{"compound": "ZnIn2Te4 (zinc indium telluride)", "space_group": "I-4", "system": "geometry from r2SCAN plus rVV10 nonlocal correlation", "method": "HSE06 with spin-orbit coupling", "theoretical smallest direct gap [eV]": 1.42, "experimental value": "smallest direct gap = 1.87 eV (reflectivity)"}
{"compound": "almandine garnet Fe3Al2Si3O12", "method": "rev-vdW-DF2", "formation enthalpy [eV atom⁻¹]": -2.4, "experimental value": "formation enthalpy = -5265.5 kJ/mol (almandine, 298 K, assessed for consistency with phase equilibria)"}
{"compound": "stannite Cu2ZnSnSe4", "method": "rev-vdW-DF2", "theoretical band gap E_g [eV]": 0.0, "experimental value": "Cu2ZnSnSe4 (kesterite): band gap = 1.0 eV (direct)"}
{"compound": "szomolnokite (FeSO4·H2O)", "space_group": "C2/c", "method": "HSEsol, Reuss's bound, as under hydrostatic pressure", "incompressibility [GPa]": 48, "experimental value": "bulk modulus = 45.2 GPa (high-pressure XRD)"}
{"compound": "EuIn2As2 (europium indium arsenide)", "space_group": "P6_3/mmc", "method": "r2SCANh", "formation enthalpy [eV atom⁻¹]": -0.8}
{"compound": "claudetite (As2O3)", "space_group": "P2_1/c", "method": "SCAN", "formation enthalpy [eV atom⁻¹]": -1.3, "experimental value": "formation enthalpy = -654.8 kJ/mol (monoclinic (claudetite), 298 K)"}
{"compound": "rock salt KBr", "system": "geometry from r2SCAN plus rVV10 nonlocal correlation", "method": "r2SCAN meta-GGA", "remark": "of the electrons alone, at long wavelengths", "refractive index n": 1.57, "birefringence δ": 0.000, "experimental value": "refractive index = 1.559 (powder, at 589 nm, grain immersion)"}
{"compound": "FeB-type YNi", "space_group": "Pnma", "method": "LAK", "atomic volume [Å3/atom]": 21, "experimental value": "volume = 20.34 Å³/atom (diffraction)"}
{"compound": "schafarzikite (FeSb2O4)", "method": "r2SCANh", "atomic volume [Å3/atom]": 16, "experimental value": "volume = 15.58 Å³/atom (diffraction)"}
{"compound": "YAG (Y3Al5O12)", "method": "GGA-PBE", "NAC-corrected ω_max at Γ [1/cm]": 830}
{"compound": "CdP4 (cadmium phosphide)", "space_group": "P2_1/c", "method": "r2SCAN meta-GGA", "formation enthalpy [eV atom⁻¹]": -0.1}
{"compound": "LiClO4", "space_group": "Pnma", "method": "r2SCAN meta-GGA", "formation enthalpy [eV atom⁻¹]": -0.6, "experimental value": "formation enthalpy = -381 kJ/mol (298.15 K)"}
{"compound": "Na3WO4Cl", "space_group": "P4/nmm", "system": "structure relaxed at the r²SCAN level", "method": "r2SCAN0", "theoretical band gap E_g [eV]": 7.4}
{"compound": "La3CuGeSe7", "space_group": "P6_3", "system": "geometry from r2SCAN plus rVV10 nonlocal correlation", "method": "mBJ", "theoretical smallest direct gap [eV]": 1.68, "experimental value": "band gap = 2.0 eV (hexagonal, approximate value)"}
{"compound": "CdI2-type MnI2", "method": "r2SCAN, corrected for spin-orbit coupling", "formation enthalpy [eV atom⁻¹]": -0.8, "experimental value": "formation enthalpy = -0.853 eV/atom (298 K)"}
{"compound": "Pt2B", "space_group": "P63/mmc", "method": "GGA-PBE", "a [Å]": 2.941, "unit cell dimension c [Å]": 10.417}
{"compound": "orthorhombic NdFeO3", "method": "LAK", "atomic volume [Å3/atom]": 12, "experimental value": "volume = 11.82 Å³/atom (293 K, diffraction)"}
{"compound": "zircon ErVO4", "method": "GGA-PBEsol", "c33 [GPa]": 330, "c44 [GPa]": 47.6, "c66 [GPa]": 19.7, "experimental value": "C33 = 313 GPa (Brillouin scattering), C44 = 50.1 GPa (Brillouin scattering), C66 = 17.7 GPa (Brillouin scattering)"}
{"compound": "D022 VNi3", "method": "r2SCANh", "atomic volume [Å3/atom]": 11, "experimental value": "volume = 11.14 Å³/atom (diffraction)"}
{"compound": "B6P", "space_group": "R-3m", "system": "structure relaxed at the r²SCAN level", "method": "G₀W₀@HSE06", "theoretical smallest direct gap [eV]": 3.84}
{"compound": "Cs2MgGe3Se8", "space_group": "P212121", "method": "LAK", "theoretical smallest direct gap [eV]": 2.05, "experimental value": "band gap = 2.04 eV (orthorhombic)"}
{"compound": "covellite CuS", "method": "PET-MAD (a learned potential that was trained on r2SCAN), at its own relaxed structure and not DFT's", "formation enthalpy [eV atom⁻¹]": -0.3, "experimental value": "formation enthalpy = -53 kJ/mol (hexagonal)"}
{"compound": "double perovskite Cs2NaFeCl6", "space_group": "Fm-3m", "method": "r2SCANh", "formation enthalpy [eV atom⁻¹]": -1.9}
{"compound": "DyCuGe", "space_group": "P63mc", "method": "rev-vdW-DF2", "compressional wave velocity v_p [km/s]": 4.41, "speed of sound (shear) [km/s]": 2.57, "Debye temperature θ_D [K]": 318}
{"compound": "Heusler Mn2VAl", "space_group": "Fm-3m", "method": "vdW-DF2", "net magnetic moment μ [μ_B/atom]": 0.5, "experimental value": "saturation moment per atom = 0.485 μB (L21, 5 K)"}
{"compound": "RbSb (rubidium antimonide)", "space_group": "P2_12_12_1", "system": "geometry from r2SCAN plus rVV10 nonlocal correlation", "method": "r2SCAN0", "theoretical band gap E_g [eV]": 1.9, "experimental value": "band gap = 0.88 eV"}
{"compound": "MgCu2", "space_group": "Fd-3m", "method": "vdW-DF2", "formation enthalpy [eV atom⁻¹]": -0.2, "experimental value": "formation enthalpy = -0.1316 eV/atom (calorimetry)"}
{"compound": "hydroxyl topaz (Al2SiO4(OH)2)", "space_group": "Pnma", "method": "HSEsol", "theoretical band gap E_g [eV]": 7.6}
{"compound": "spinel CoCr2O4", "method": "PBE+U", "remark": "of the electrons alone, at long wavelengths", "refractive index n": 2.39, "birefringence δ": 0.000}
{"compound": "BiTaO4 (bismuth tantalum oxide)", "space_group": "Pnna", "method": "revPBE", "remark": "of the electrons alone, at long wavelengths", "refractive index n": 2.37, "birefringence δ": 0.0636}
{"compound": "GdCd4O(BO3)3", "space_group": "Cm", "method": "vdW-DF3-opt2", "theoretical band gap E_g [eV]": 2.0}
{"compound": "HoNiSb", "space_group": "F-43m", "method": "r2SCANh", "remark": "4f levels left out", "theoretical smallest direct gap [eV]": 1.67}